With PBE, we obtain for CdSiH$_{6}$ (space group R$\bar{3}$, #148) a lattice parameter a of 5.073 Å and a unit cell dimension c of 12.45 Å.
Calculations on the (001) surface of Fe2CoNi (space group Cmcm) (4.1 Å film) with PBEsol yield a total magnetic moment per atom of 2.0 μB/atom.
Calculations on the (100) face of BaNiS$_{2}$ (space group P4/nmm, #129) (thickness t = 6.6 Å) with PBE yield a vacuum work function of 3.9 eV.
With vdW-DF, we obtain for CsCl-type cobalt monosilicide (remark: doubtful: it includes the strain energy of another functional's geometry) a heat of formation of -0.1 eV atom⁻¹. As measured, CoSi (FeSi type, P213) has a formation enthalpy of -24 kcal/mol.
Calculations on the (110) surface of WMoN2 (space group I4mm) (8.0 Å film) with PET-OMat-S (machine-learned potential) yield a surface energy of 1.8 J m⁻².
Calculations on $\mathrm{Co_{Li}}$ in lithium niobate (LiNbO$_{3}$) (space group C2/m, #12) (1 in every 6 substituted) with HSE06 (remark: doubtful) yield a calculated max. energy gap near E$_{F}$ of 1.308 eV. In the lab, undoped LiNbO3 (trigonal, R3c) shows a band gap of 4.0 eV.
With PBE+D3(BJ), we obtain for Bi2Te3-type In2Te3 (space group R-3m) an electronic DOS in a window of about ±0.2 eV centered on the Fermi energy of 0.271 states/eV per atom.
Calculations on AgCdAsS3 (space group Cc) with r2SCAN yield an electron band mass of 0.44 m_e.
With PBEsol, we obtain for the (010) face of VWSi$_{4}$ (space group Cmmm, #65) (thickness t = 15.6 Å) an electronic DOS in a window of about ±0.2 eV centered on the Fermi energy of 0.537 states/eV per atom.
Calculations on an isolated sheet of SnSSe (space group Cm, #8) (layer count 1) with vdW-DF-C09 yield an energy of cleavage of 0.4 J m⁻².
With PBE+D3(BJ), we obtain for Pt$_{4}$SeS$_{7}$ (space group P3m1, #156) (remark: without LO-TO splitting) a top zone-centre optical mode of 351 1/cm.
Calculations on the (10$\bar{1}$0) face of CoNi$_{2}$Al$_{3}$ (space group P$\bar{3}$m1, #164) (thickness t = 7.0 Å) with PBEsol yield a surface energy of 2.2 J m⁻².
Calculations on $\mathrm{V_{Al}}$[0] in GaAlO$_{3}$ (space group R32, #155) (40 atoms/cell) with LDA yield a total spin magnetic moment of the cell of 3 μ_B and a maximum spin magnetic moment on a single atom of 0.232 μ_B.
With r2SCAN+D4, we obtain for cubic spinel zinc indate an atomic volume of 13 Å3/atom.
Calculations on the (010) face of MnP-type platinum monogermanide (thickness t = 7.4 Å) with PBEsol yield a vacuum work function of 4.8 eV.
With PBE, we obtain for BaSrHfPbO$_{6}$ (space group Pmmm, #47) (remark: doubtful: it includes the strain energy of another functional's geometry) a heat of formation of -2.5 eV atom⁻¹.
Calculations on $\mathrm{Sn_{Ti}}$ in barium titanate (BaTiO$_{3}$) (space group Pm$\bar{3}$m, #221) (1 in every 8 substituted) with LDA yield a ΔE$_{sub}$ of 4.7 eV.
Calculations on Sb2Sn2O7 (space group Fd-3m) with PBE yield a heat of formation of -1.3 eV atom⁻¹.
Calculations on orthorhombic TiNiSi with PBEsol yield an atomic volume of 13 Å3/atom. Experiment gives TiNiSi (Pnma) a volume of 13.19 Å³/atom (diffraction).
With WC, we obtain for the (11-20) surface of InGa3C3 (space group P-6m2) (8.6 Å film) (remark: doubtful: it includes the strain energy of another functional's geometry) a surface energy of 1.5 J m⁻².
Calculations on a (100) thin film of LaZnSbO (roughly 8 angstroms thick, using the ordered phase's crystallographic axes) with WC yield a valence band maximum below the vacuum level of 3.0 eV.
Calculations on rock-salt hafnium nitride with PBE+rVV10L (remark: doubtful) yield an electronic DOS in a window of about ±0.4 eV centered on the Fermi energy of 0.303 states/eV per atom.
With PBEsol, we obtain for the (0001) surface of Ni3S2 (space group R32) (14.0 Å film) a vacuum work function of 5.3 eV.
With r2SCAN+rVV10, we obtain for $\mathrm{Zn_{Si}}$[0] in CdZnSiO$_{4}$ (space group I2$_{1}$2$_{1}$2$_{1}$, #24) (28-atom supercell, referenced to the pure elements) (remark: doubtful: it includes the strain energy of another functional's geometry) a formation energy of 8.9 eV.
Calculations on fcc titanium with CHGNet 0.3.0 (machine-learned potential) yield an atomic volume of 17 Å3/atom. In experiments on Ti (P63/mmc), the volume is 17.66 Å³/atom (diffraction).
With PBEsol, we obtain for a (0001) thin film of CaMg$_{2}$Sb$_{2}$ (about 8 Å thick, with lead in place of the outermost magnesium) an electron affinity (EA) of 3.2 eV.
With PBEsol, we obtain for the (11$\bar{2}$0) face of TaWN$_{2}$ (space group P3m1, #156) (thickness t = 4.5 Å) an avg. NN distance r$_{NN}$ of 1.991 Å, an extent of the slab's atomic coordinates along the surface normal of 3.319 Å and a shortest interatomic distance of 1.931 Å.
With PBEsol, we obtain for $\mathrm{Zn_{In}}$ in CuPt-ordered InAlP$_{2}$ (space group R3m, #160) (1 in every 7 substituted) (remark: doubtful: it includes the strain energy of another functional's geometry) a ΔE$_{sub}$ of 0.5 eV.
With PET-MAD-S 1.6 (machine-learned potential), we obtain for the (110) face of molybdenum mononitride (MoN) (space group I4/mmm, #139) (thickness t = 8.0 Å) a surface energy of 2.0 J m⁻².
Calculations on the (11$\bar{2}$0) face of Al$_{2}$GaP$_{2}$As (space group P3m1, #156) (thickness t = 3.9 Å) with PBEsol yield an electron affinity (EA) of 3.8 eV.
With PBEsol, we obtain for a (010) thin film of HfNi (about 15 Å thick, with titanium in place of the outermost hafnium) an electronic DOS in a window of about ±0.2 eV centered on the Fermi energy of 0.932 states/eV per atom.
With PBEsol, we obtain for the (11$\bar{2}$0) face of TiClF (space group P6$_{3}$/mmc, #194) (thickness t = 6.1 Å) (remark: doubtful: it includes the strain energy of another functional's geometry) a surface energy of -0.4 J m⁻².